Calculated properties

WMn2Al (space group Fm-3m, no. 225) was studied in PBEsol, where its volume equals 12 Å³/atom.
NbCrMo (space group Imma, no. 74) was studied in PBEsol, where its volume equals 15 Å³/atom.
Within PET-OMat-S (machine-learned potential), NiCo2Pd (space group P3m1, no. 156) is found to have a volume of 12 Å³/atom.
GaAl2B2P4N (space group Imm2, no. 44) was studied in r²SCAN, where its volume equals 15 Å³/atom.
Within HISS, zirconium digermanide (ZrGe2) (space group P21/m, no. 11) is found to have a volume of 18 Å³/atom. As measured, ZrGe2 (Cmcm) has a volume of 17.78 Å³/atom (diffraction).
Within SevenNet-l3i5 (machine-learned potential), Mg4Pb4Te3SSe4 (space group P1, no. 1) is found to have a volume of 27 Å³/atom.
CaPdPtAu4 (space group I-4m2, no. 119) was studied in HISS+SOC, where its volume equals 18 Å³/atom.
TaV2Co5 (space group Cmmm, no. 65) was studied in r²SCAN, where its volume equals 12 Å³/atom.
Within r²SCAN, Ta2MoGa (space group P4/mmm) is found to have a volume of 17 Å³/atom.
AgCu2AsSe4 (space group Fmm2, no. 42) was studied in MACE-MPA-0 (machine-learned potential), where its volume equals 24 Å³/atom.
Within MACE-MPA-0 (machine-learned potential), ZrNi2Cu (space group I4/mmm) is found to have a volume of 14 Å³/atom.
Within LDA, SrCaIr4In4 (space group Cmmm) is found to have a volume of 21 Å³/atom.